Computed values

- LiBeAs in P4/nmm, (100) surface, 11.3 Å film: SCAN (remark: doubtful: it includes the strain energy of another functional's geometry) surface energy γ 0.7 J m⁻²
- Na2SeO4 in Fddd, (010) surface, 12.9 Å film: vdW-DF-cx VBM depth below vacuum 6.8 eV
- Cs6Cl5Br in Cmmm: PBE0 calculated largest gap near EF 6.907 eV, calculated energy of the lowest unoccupied state relative to the highest occupied state 6.907 eV
- As2Te3 in C2/m, ultrathin sheet, 2-layer-thick film: PET-OMat-S+D3(BJ) (machine-learned potential) cleavage energy 0.6 J m⁻²
- (110) CsTlClI surface in P4mm, 13.7 Å thick layer: WC VBM depth below vacuum 5.0 eV
- (001) alpha-cristobalite SiO2 surface in P41212, 7.1 Å thick layer: RPBE electron affinity 4.5 eV; vs measured: SiO2 (phase not stated): electron affinity = 0.9 eV
- In2PAs in I-42d: PET-OMat-S+D3(BJ) (machine-learned potential) formation energy -0.2 eV atom⁻¹
- (001) clinopyroxene MgGeO3 surface in C2/c, 10.2 Å thick layer: r2SCAN VBM depth below vacuum 6.7 eV
- (100) LaNiZnSi surface in Cmmm, 8.3 Å thick layer: r2SCAN (remark: doubtful: it includes the strain energy of another functional's geometry) surface energy γ 1.2 J m⁻²
- NbMoW2Se8 in Pmm2: rSCAN (remark: doubtful: it includes the strain energy of another functional's geometry) formation energy -0.7 eV atom⁻¹
- (110) FeCu3 surface in P4/mmm, 5.4 Å thick layer: LDA net spin moment 0.7 μ_B/atom
- TaNb3N4 in P-6m2: LDA electronic DOS in a window of about ±0.4 eV centered on the Fermi energy 0.201 states/eV per atom
- CsRbFCl in P4mm, neutral v(Cl), 32-atom cell, chemical potentials of the pure elements: SevenNet-0 (machine-learned potential) E_form 2.5 eV
- Co5NiCu2 in P2/m: PBE electronic DOS in a window of about ±0.4 eV centered on the Fermi energy 1.024 states/eV per atom, electron spin polarization in an energy window around EF -64.41 %, max. atomic spin moment ms 1.617 μ_B
- (11-20) 4H-ZnS surface, 3.8 Å thick layer: r2SCAN electron affinity 2.9 eV; vs measured: ZnS (zincblende, F-43m): electron affinity = 3.9 eV
- Ge2TeSe, ultrathin sheet: HSE06 VBM depth below vacuum 4.5 eV
- GaAl3O6 in R-3: PBE calculated largest gap near EF 4.512 eV, calculated energy of the lowest unoccupied state relative to the highest occupied state 4.512 eV; vs measured: GaAl3O6 (alloy, R-3c): band gap = 7.88 eV (film, XPS energy-loss onset)
- MnMoO4 in P2/c, neutral Mn(Mo), 24-atom cell, chemical potentials of the pure elements: LDA (remark: not the ground state; doubtful) E_form 1.6 eV
- TaMoSe4 in P-6m2, In substituting for Mo, 1 in 4: rev-vdW-DF2 unit-cell parameter a 3.449 Å, length of lattice vector c 12.81 Å, average distance from the dopant site to its 6 nearest neighbors 2.717 Å, ΔV_atom/V_atom 3.268 %
- Cd2HgCl6, ultrathin sheet: PBEsol VBM depth below vacuum 7.8 eV
- Be2Ta in Fd-3m, Mo(Ta), 1-in-8 replacement: SevenNet-l3i5 (machine-learned potential) energy of substitution -0.7 eV
- cubic ZnZrF6: HSE06 calculated largest gap near EF 8.798 eV, calculated energy of the lowest unoccupied state relative to the highest occupied state 8.798 eV
- AsSbSeTe2 in R3m, ultrathin sheet, 3-layer-thick film: HSE06@PBE (remark: doubtful) VBM depth below vacuum 4.8 eV
- NbV3O8 in C222: PBEsol volume 11 A^3/atom